Computed values

crystal, symmetry, case, theory, result, experimental value
Bi2Sb2Te2S, "R-3m, no. 166", -, r²SCAN+D4, net moment 0.00 μB per atom, -
AlVO4 (aluminum vanadate), "Pc, no. 7", no spin, r²SCAN+rVV10, energy of formation -2.83 eV per atom, -
ScLaSe3, "Cmcm, no. 63", -, HSE06, calculated least direct gap 1.45 eV, -
BiTe, P-3m1, -, r²SCAN, volume 37.5 Å³ per atom, volume 33.94 Å³/atom (diffraction)
Zn3Y2Si, "P6/mmm, no. 191", -, r²SCAN+rVV10, energy of formation -0.57 eV per atom, -
Sc2BaSi3O10, "P21/m, no. 11", -, "r²SCAN, at 300 K with vibrations", volume at 300 K with vibrations by r2SCAN 12.55 Å³ per atom, volume 12.37 Å³/atom (diffraction)
Tl3Ca4H2, "I4/mmm, no. 139", -, "r²SCAN+rVV10, from the Fermi surface", mean plasma frequency 4.89 eV, -
AuPt2Ca3As3, "P-6m2, no. 187", -, r²SCAN+rVV10, highest plasma frequency of any direction 5.22 eV; difference between the highest and the lowest plasma frequency 4.23 eV, -